Measurements on NaI (Fm-3m) find a Poisson's ratio of 0.27 (cubic, 293 K, polycrystal average from single-crystal data), a longitudinal speed of sound of 2.72 km/s (298 K), a transverse speed of sound of 1.518 km/s (NaCl structure, polycrystal, derived from elastic constants and density, VRH average) and a Debye temperature of 156.1 K (rock salt, from elastic constants). rock-salt sodium iodide was studied in DFT-PBE, where its Poisson's ratio νH in the Hill approximation equals 0.267, its vL (polycrystal) equals 2.708 km/s, its speed of sound (shear waves, polycrystal) equals 1.527 km/s and its Debye temperature from elastic wave velocities equals 154.7 K. zinc-blende SiGe [F-43m] (+1% biaxial strain in the (001) plane) was studied in DFT-PBEsol, where its Poisson's ratio νH in the Hill approximation equals 0.204, its vL (polycrystal) equals 6.253 km/s, its speed of sound (shear waves, polycrystal) equals 3.815 km/s and its Debye temperature from elastic wave velocities equals 451.1 K. zinc-blende beryllium sulphide [No. 216] was studied in AM05, where its Poisson's ratio νH in the Hill approximation equals 0.216, its vL (polycrystal) equals 8.731 km/s, its speed of sound (shear waves, polycrystal) equals 5.252 km/s and its Debye temperature from elastic wave velocities equals 713.2 K. Within DFT-PBEsol, MgCu2-type Ni₂Sc is found to have a Poisson's ratio νH in the Hill approximation of 0.309, a vL (polycrystal) of 6.046 km/s, a speed of sound (shear waves, polycrystal) of 3.176 km/s and a Debye temperature from elastic wave velocities of 447.8 K. Within DFT-PBE, B1 barium telluride is found to have a Poisson's ratio νH in the Hill approximation of 0.258, a vL (polycrystal) of 3.195 km/s, a speed of sound (shear waves, polycrystal) of 1.825 km/s and a Debye temperature from elastic wave velocities of 170.7 K. cubic NbW [No. 221] was studied in DFT-PBEsol, where its Poisson's ratio νH in the Hill approximation equals 0.343, its vL (polycrystal) equals 5.146 km/s, its speed of sound (shear waves, polycrystal) equals 2.515 km/s and its Debye temperature from elastic wave velocities equals 330.7 K. Within PET-OMAD-S (machine-learned potential), B3 beryllium telluride is found to have a Poisson's ratio νH in the Hill approximation of 0.229, a vL (polycrystal) of 4.625 km/s, a speed of sound (shear waves, polycrystal) of 2.741 km/s and a Debye temperature from elastic wave velocities of 322.0 K. Experiment gives HfC (Fm-3m) a Poisson's ratio of 0.17 (298 K) and a Debye temperature of 461 K (NaCl type, 298 K, diffraction, X-ray Debye-Waller factors). Within PET-OMAD-S (machine-learned potential), rock-salt hafnium monocarbide [No. 225] is found to have a Poisson's ratio νH in the Hill approximation of 0.215, a vL (polycrystal) of 5.841 km/s, a speed of sound (shear waves, polycrystal) of 3.520 km/s and a Debye temperature from elastic wave velocities of 502.8 K. T2-Al₂C₂Mg [No. 164] (biaxially strained by -0.8% in the (11-20) plane) was studied in DFT-PBEsol, where its Poisson's ratio νH in the Hill approximation equals 0.221, its vL (polycrystal) equals 9.591 km/s, its speed of sound (shear waves, polycrystal) equals 5.738 km/s and its Debye temperature from elastic wave velocities equals 843.9 K. cesium silver bismuth chloride double perovskite [No. 225] was studied in DFT-PBEsol, where its Poisson's ratio νH in the Hill approximation equals 0.350, its vL (polycrystal) equals 3.165 km/s, its speed of sound (shear waves, polycrystal) equals 1.520 km/s and its Debye temperature from elastic wave velocities equals 163.0 K. In the lab, ZnO (P63mc) at ambient pressure shows a Poisson's ratio of 0.36 (polycrystal, 298 K), a longitudinal speed of sound of 5.96 km/s (Voigt-Reuss-Hill average of measured elastic constants) and a transverse speed of sound of 2.84 km/s (Voigt-Reuss-Hill average of measured elastic constants). In the lab, ZnO (wurtzite, P63mc) at ambient pressure shows a Debye temperature of 416 K (extrapolated to 0 K). Within DFT-PBEsol, cubic ZnO (zinc(II) oxide) [No. 216] (pressure: 1.5 GPa) is found to have a Poisson's ratio νH in the Hill approximation of 0.387, a vL (polycrystal) of 5.930 km/s, a speed of sound (shear waves, polycrystal) of 2.547 km/s and a Debye temperature from elastic wave velocities of 377.8 K. Experiment gives GaP (F-43m) a Poisson's ratio of 0.307 (zincblende), a longitudinal speed of sound of 6.32 km/s (298 K), a transverse speed of sound of 3.75 km/s and a Debye temperature of 446 K (300 K). Within PET-OMAD-S (machine-learned potential), GaP (gallium(III) phosphide) is found to have a Poisson's ratio νH in the Hill approximation of 0.259, a vL (polycrystal) of 5.769 km/s, a speed of sound (shear waves, polycrystal) of 3.289 km/s and a Debye temperature from elastic wave velocities of 400.2 K.